DFT results

compound  space group  case  observed  functional  remark  result
CdP$_2$Si chalcopyrite  -  -  -  r2SCAN  no self-trapped carrier was found  self-trapping energy of the hole polaron 0.00 eV
zirconium sulfide Zr$_5$S$_2$  C2/c, No. 15  (201) slab  -  r2SCAN+rVV10  -  electron work function 3.55 eV
barium bismuth oxide Ba$_3$BiO  Pm$\bar{3}$m, No. 221  -  -  r2SCAN  -  incompressibility 41 GPa
Lu2FeAl3  R-3m  (20-25) surface  -  r2SCAN  -  electron work function 3.51 eV
AlO$_4$Sb  Cmmm, No. 65  (010) slab  -  r2SCAN+rVV10  -  semilocal EA 5.47 eV; ionization potential (semilocal DFT) 8.16 eV
barium titanium oxide Ba$_4$Ti$_3$O$_{10}$  Cmce, No. 64  -  -  r2SCAN+rVV10  -  enthalpy of formation -3.41 eV per atom
silver indium gallium oxide Ag$_2$InGaO$_4$  P2/m, No. 10  -  -  HSE06  -  enthalpy of formation -1.15 eV per atom
EuK$_3$O$_8$P$_2$  P2$_1$/m, No. 11  -  -  r2SCAN  the magnetic order is undecided  largest site-resolved magnetic moment 5.97 μ_B; saturation magnetisation μ_0M_s 0.35 T; energy change from FM to the most stable non-FM ordering 0.0 meV per magnetic atom
Ca$_6$O$_{15}$Rb$_2$Si$_4$  P2/c, No. 13  -  -  r2SCAN  -  incompressibility 95 GPa
gallium nitride GaN  -  silver interstitial  -  a hydrogen-like model (on r2SCAN's band mass)  a hydrogen-like estimate  depth of the defect donor level below the conduction band edge (DD-RSH-CAM functional) 0.03 eV
zircon-type HfO$_4$Si  -  (100) slab  -  band alignment (HSE06, as a correction to r2SCAN)  -  electron barrier height Φ$_e$ from cubic SiC calculated with HSE06 2.47 eV; HSE06 valence band offset (hole barrier) from cubic SiC 2.55 eV; lower of the HSE06 electron and hole injection barriers from cubic SiC at the lowest-energy surface 2.47 eV
Li2MgSiSe4  Pmn21  -  -  r2SCAN  -  theoretical E$_g$^dir 3.00 eV
strontium iron titanium oxide Sr$_3$FeTiO$_7$  I4mm, No. 107  -  -  r2SCAN  the magnetic order is undecided  largest site-resolved magnetic moment 3.10 μ_B; saturation magnetisation μ_0M_s 0.29 T; modulus of the electron spin polarization P(E$_F$) 35 %; energy change from FM to the most stable non-FM ordering 0.0 meV per magnetic atom
tetradymite-type Sb2Te2Se  R-3m  -  band gap 0.34 eV (296 K, optical transmission)  HSE06  -  theoretical E$_g$^dir 0.77 eV; theoretical band gap including spin-orbit coupling 0.48 eV
mercury gallium selenide Hg$_5$Ga$_2$Se$_8$  I$\bar{4}$m2, No. 119  -  -  r2SCAN+rVV10  -  incompressibility 44 GPa
InSiAs  Imm2  -  -  HSE06  -  theoretical E$_g$^dir 1.24 eV; theoretical band gap including spin-orbit coupling 1.12 eV
lanthanum indium oxide La$_3$InO$_6$  Cmc2$_1$, No. 36  sodium interstitial  -  the study of a defect (r2SCAN, against HSE06's band edges, with one trapped carrier's self-interaction removed)  -  defect formation energy at mid-gap under the most favorable growth conditions 0.80 eV; energy to form the interstitial from its elemental reservoir at a mid-gap Fermi level -0.34 eV
copper zinc indium sulfide CuZn$_3$InS$_5$  P1, No. 1  -  -  r2SCAN+rVV10  -  cell volume per atom 20.0 Å3/atom
calcium magnesium sulfide CaMgS$_2$  R$\bar{3}$m, No. 166  -  -  G₀W₀@r2SCAN, before the exciton  -  theoretical G0W0 band gap without excitonic effects 4.80 eV
sodium zinc telluride Na$_2$ZnTe$_2$  Ibam, No. 72  -  -  r2SCAN  -  modulus of rigidity 9 GPa; tensile modulus 24 GPa
intermetallic Nd$_3$Pt$_2$  R$\bar{3}$, No. 148  -  -  r2SCAN+rVV10  -  enthalpy of formation -1.00 eV per atom
hafnium tantalum carbide HfTa$_2$C$_3$  Immm, No. 71  -  -  r2SCAN  -  modulus of rigidity 224 GPa; tensile modulus 542 GPa
intermetallic SrCaAg  C2/m, No. 12  -  -  r2SCAN  -  modulus of rigidity 10 GPa; tensile modulus 26 GPa
strontium silver germanide SrAg$_6$Ge$_2$  P4/mmm, No. 123  -  -  r2SCAN  -  incompressibility 78 GPa
La2Pd12Si7  P-3  -  -  r2SCAN  -  magnetization M 0.00 μB/atom
V32C15O  C2  no spin  -  r2SCAN  -  theoretical band gap E$_g$ 0.00 eV
Er$_2$Se$_2$Te  Immm, No. 71  -  -  HSE06  4f levels left out  theoretical E$_g$^dir 2.59 eV; theoretical band gap including spin-orbit coupling 1.85 eV
AlAsSZn  R3m, No. 160  neutral sulfur vacancy, S-rich limit  -  r2SCAN  -  E$_{form}$ 4.19 eV
NbP$_{18}$Sb$_{18}$Sc$_{35}$  P3m1, No. 156  -  -  r2SCAN  -  largest site-resolved magnetic moment 0.48 μ_B; saturation magnetisation μ_0M_s 0.00 T; modulus of the electron spin polarization P(E$_F$) 0.00 %; energy change from FM to the most stable non-FM ordering -13 meV per magnetic atom
nickel beryllium phosphide NiBeP  F$\bar{4}$3m, No. 216  -  -  r2SCAN  -  enthalpy of formation -0.44 eV per atom
ilmenite-type O$_3$SnZn  -  -  optical gap 3.7 eV (at an unstated temperature, by optical absorption)  HSE06  -  theoretical band gap E$_g$ 3.38 eV
hafnium palladium germanide HfPdGe  P2$_1$/m, No. 11  (11$\bar{3}$) slab  -  r2SCAN  -  specific surface energy 1.71 J/m2